Calculated properties

| compound | space group | system | experimental value | method | remark | result |
|---|---|---|---|---|---|---|
| barium gold nickel arsenide (BaAuNiAs2) | I-4m2 | - | - | r2SCAN | - | calculated band gap 0.00 eV |
| radium lead selenide (RaPbSe2) | R-3m | - | - | optB88-vdW | - | volume 34.5 Å³ per atom |
| AlCdPSe | R3m | in the unit cell of CdAlAsSe | - | LDA | - | calculated smallest direct gap 1.222 eV |
| intermetallic Nb5Fe | P4/mmm | - | - | PBEsol | doubtful | magnetic moment 0.06 μB per atom |
| dehydroxylated pyrophyllite (Al2O11Si4) | - | - | volume 13.02 Å³/atom (diffraction) | MACE-MPA-0+D3(BJ) (machine-learned potential) | - | volume 13.2 Å³ per atom |
| Cs3NbSeTe3 | R3m | - | - | AM05 | - | volume 46.9 Å³ per atom |
| intermetallic Pd3InCu2 | P-3m1 | - | - | PBEsol | without LO-TO splitting | highest zone-center phonon 247 cm⁻¹ |
| Al6As4GaP3 | R3m | - | - | SevenNet-l3i5 (machine-learned potential) | - | formation energy -0.54 eV per atom |
| intermetallic Cr3Ir | Pm-3n | - | - | r2SCAN | - | density of states within about 0.2 eV of the Fermi level 1.311 states/eV per atom |
| ordered Cd0.75Hg0.25S0.5Se0.5 | R3m | - | - | Stillinger-Weber (force field) | - | lowest optical phonon at the zone centre (negative if imaginary) 44.29 cm⁻¹ |
| ordered In0.2Sc0.2Al0.6N | R3m | - | - | PET-MAD-S 1.6 (machine-learned potential) | without LO-TO splitting | highest zone-center phonon 817 cm⁻¹ |
| As4Se3 | R-3m | 4.5 GPa | - | r²SCAN+D3(BJ) | - | volume 20.8 Å³ per atom |